We ran PBE+U on strontium vanadium oxide (SrV4O8) (No. 12) and found that its largest single-site spin moment (m_max) is 1.860 Bohr magnetons.
When lead hafnium ruthenium oxide (Pb2HfRuO6) (No. 225) is calculated with PBEsol, the mean atomic volume is 13 Å^3/atom.
We ran PBEsol on lead cadmium tin telluride (PbCdSnTe3) (No. 8) and found that its a-axis length is 19.28 angstrom, its b is 4.434 angstrom, its c is 8.800 angstrom, its crystallographic density Dx is 7.457 g/cm^3, its average nearest-neighbour interatomic distance is 3.076 angstrom and its interaxial angle β in the conventional cell is 103.6 degrees.
We ran WC on the Fe-Pd compound FePd3 (No. 47) and found that its mean density of states in a window of roughly ±0.2 eV centred on EF is 0.713 states/eV per atom, its ⟨vF⟩ is 3.931 10⁵ m/s, its DOS spin polarization near EF is -48.26 % and its largest single-site spin moment (m_max) is 3.246 Bohr magnetons. Measurements on FePd3 (Cu3Au type, Pm-3m) find an ordered moment of 3.1 μB (for Fe, atomically ordered, neutron diffraction).
When the Al-Zn compound AlZn (No. 123) is calculated with LDA (remark: without LO-TO splitting), the highest phonon wavenumber at q = 0 (without LO–TO splitting) is 197 cm-1.
We ran PBE on palladium ruthenium silicide (PdRuSi) (No. 189) and found that its crystallographic density Dx is 9.187 g/cm^3, its average nearest-neighbour interatomic distance is 2.425 angstrom, its a-axis length is 6.289 angstrom, its c is 3.729 angstrom and its average nearest-neighbor distance at the 4-coordinate Ru site is 2.420 angstrom.
We ran PBEsol on In3P2As (No. 156) and found that its shear modulus (VRH average) is 30.38 GPa, its E_Hill is 78.51 GPa, its single-crystal elastic constant C11 is 110.2 GPa, its single-crystal elastic constant C12 is 43.03 GPa, its single-crystal elastic constant C13 is 35.64 GPa and its single-crystal elastic constant C33 is 117.5 GPa.
We ran PBE on La2Ni2Ga3Al (Amm2) (+3% biaxial strain in the (010) plane, other dimensions held) and found that its theoretical bandgap energy is 0.0 eV.
We ran PBE on Ti2CoSi (F-43m) and found that its magnetic moment per atom is 0.8 μB/atom.
When the Na-Pt-Al compound NaPt3Al (No. 191) is calculated with LAK, the mean atomic volume is 18 Å^3/atom.
We ran r2SCANh on GeSc2Se2Te2 (No. 44) and found that its theoretical min. direct gap is 0.996 eV.
We ran PET-OMat-S (machine-learned potential) on SbFeO3 (No. 161) and found that its shear modulus (VRH average) is 20.10 GPa, its E_Hill is 53.40 GPa, its isotropic Poisson ratio (VRH) is 0.328, its isotropic aggregate VP is 3.796 km/s, its isotropic aggregate VS is 1.919 km/s and its ΘD (elastic) is 267.5 K.
When Mg2Cd3ZnTe6 (C222) (+1% uniaxial strain along [100]) is calculated with PBE, the directional harmonic mean hole mass ⟨1/mh*⟩⁻¹ is 0.265 m0, the total energy per atom referenced to zero strain is 0.245 meV per atom and the longitudinal stress in uniaxial tension (+) or compression (−) is 0.254 GPa.
When titanium molybdenum hydride (TiMoH) (No. 38) (-1.6% biaxial strain parallel to (001)) is calculated with PBEsol, the a-axis length is 4.066 angstrom, the b is 3.328 angstrom, the c is 4.937 angstrom, the crystallographic density Dx is 7.199 g/cm^3, the average nearest-neighbour interatomic distance is 1.901 angstrom and the shortest H nearest-neighbour distance is 1.786 angstrom.
When a 2D slab of SbInSeTe2 (in the unit cell of SbBiSeTe2) is calculated with r2SCAN (remark: doubtful), the conduction band minimum below the vacuum level is 4.4 eV.
We ran LDA on SnSi2O6 (C2) and found that its theoretical min. direct gap is 3.385 eV.
We ran PBEsol on Nb2CN (No. 123) (applied [110]–[001] shear of +1.5%) and found that its average nearest-neighbour interatomic distance is 2.206 angstrom, its shortest N nearest-neighbour distance is 2.206 angstrom and its longest center-to-vertex distance in the N coordination polyhedron is 2.207 angstrom.
When FeVBO4 (No. 62) is calculated with PBE+U, the mean atomic volume is 10 Å^3/atom.
When the Co-Ni-Al compound CoNi5Al6 (No. 10) is calculated with PBE, the magnetic moment per atom is 0.0 μB/atom.
When VSiC2 (No. 186) is calculated with PBEsol, the mean atomic volume is 11 Å^3/atom.
When Ca2Sb (I4/mmm) is calculated with PET-MAD-S 1.6 (machine-learned potential), the bulk modulus B0 is 40 GPa.
We ran HSE06+D3(BJ)-ATM on KRbBi2F8 (P2/m) and found that its theoretical min. direct gap is 6.144 eV.
We ran r2SCAN+rVV10 on ZnSnSeTe (No. 187) and found that its mean atomic volume is 34 Å^3/atom.
When cubic Mg2Ge is calculated with r2SCAN, the bulk modulus B0 is 56 GPa. In the lab, it shows a bulk modulus of 54.6 GPa (single crystal, from measured single-crystal elastic constants).
When Mg5In (P-62m) (+2.4% biaxial strain in the (0001) plane) is calculated with PBEsol (remark: doubtful), the mean density of states in a window of roughly ±0.2 eV centred on EF is 0.423 states/eV per atom.
We ran rVV10 on β-BiI and found that its conduction-band effective mass is 0.14 m0. In experiments on BiI (C2/m), the electron mass is 0.15 m_e (2.6e+18 carriers per cm³, in the basal plane, Shubnikov-de Haas cyclotron mass).
When Fe4Co3Ni (I4/mmm) (+2.4% biaxial strain in the (100) plane, other dimensions held) is calculated with PBE, the theoretical bandgap energy is 0.0 eV.
When W3MoO12 (P4) (-1% uniaxial strain along [001]) is calculated with PBE, the mean atomic volume is 14 Å^3/atom.
When CaBaO4 (P21/c) is calculated with MACE-MPA-0+D3(BJ) (machine-learned potential), the ΘD (elastic) is 352.5 K.
We ran GW (G₀W₀@PBE) on WZ GaAs and found that its theoretical min. direct gap is 1.182 eV. Experiment gives GaAs (F-43m) a band gap of 1.42 eV (296 K, photoluminescence peak).
We ran revPBE on the Pt-Mg compound PtMg2 (No. 225) and found that its single-crystal elastic constant C44 is 22.04 GPa.
When karrooite (MgTi2O5) (Cmcm) (+3% biaxial strain in the (001) plane, other dimensions held) is calculated with GFN1-xTB (tight binding), the total energy per atom referenced to zero strain is 16.30 meV per atom and the mean in-plane stress σ∥ (positive = tensile) is 8.114 GPa.